Simulation summary

| Compound | Space group | Case | experiment | Theory | Remark | Computed E<sub>g</sub> [eV] |
|---|---|---|---|---|---|---|
| B20 RuGe | P2<sub>1</sub>3 | -0.5% [110] uniaxial strain | unstrained RuGe (B20 cubic, P213): band gap = 0.15 eV (ceramic, electrical resistivity) | B3PW91 | doubtful | 1.0 |